DFT results

wurtzite InN | PBEsol+D3(BJ) (remark: without LO-TO splitting) | highest-frequency Γ mode without LO–TO splitting 560 cm-1 [expt.: InN (F-43m): highest zone-centre phonon = 457 cm⁻¹ (film, Raman scattering)]
Mg2CdZnO4 (P3m1) | PBE (remark: without LO-TO splitting) | highest-frequency Γ mode without LO–TO splitting 595 cm-1
CsSnBrI2 perovskite (P4/mmm) | PET-MAD-S 1.6 (machine-learned potential) (remark: without LO-TO splitting) | highest-frequency Γ mode without LO–TO splitting 56 cm-1
orthorhombic BaTiO3, (001)-plane biaxial strain: +1.5%, cell clamped out of plane | PBE (remark: without LO-TO splitting) | highest-frequency Γ mode without LO–TO splitting 553 cm-1 [expt.: unstrained BaTiO3 (Amm2): highest zone-centre phonon = 532 cm⁻¹ (Raman scattering)]
fluorite-type LaH2 (Fm-3m) | PBEsol (remark: without LO-TO splitting) | highest-frequency Γ mode without LO–TO splitting 964 cm-1
CrTiCN (R3m) | PET-OMat-S (machine-learned potential) (remark: not the ground state; without LO-TO splitting) | highest-frequency Γ mode without LO–TO splitting 666 cm-1
Mg3ZnO4 (Pm-3m), +1.2% shear strain between [001] and [110] | PBE+D3(BJ) (remark: without LO-TO splitting) | highest-frequency Γ mode without LO–TO splitting 524 cm-1
InSn (Cmme) | PBE (remark: without LO-TO splitting) | highest-frequency Γ mode without LO–TO splitting 83 cm-1
Pb2SbVO6 (Amm2) | PBE (remark: without LO-TO splitting) | highest-frequency Γ mode without LO–TO splitting 818 cm-1
Ge3Si (R3m), -0.75% biaxial strain in the (0001) plane | GFN1-xTB (tight binding) (remark: without LO-TO splitting) | highest-frequency Γ mode without LO–TO splitting 330 cm-1
TeMoO6 (P4mm) | PBEsol (remark: without LO-TO splitting) | highest-frequency Γ mode without LO–TO splitting 956 cm-1
CoC2N2S2, freestanding sheet, uniaxially strained in-plane by +6%, normal to a shortest lattice vector, remaining dimensions unchanged | MACE-MPA-0 (machine-learned potential) (remark: without LO-TO splitting) | highest-frequency Γ mode without LO–TO splitting 2040 cm-1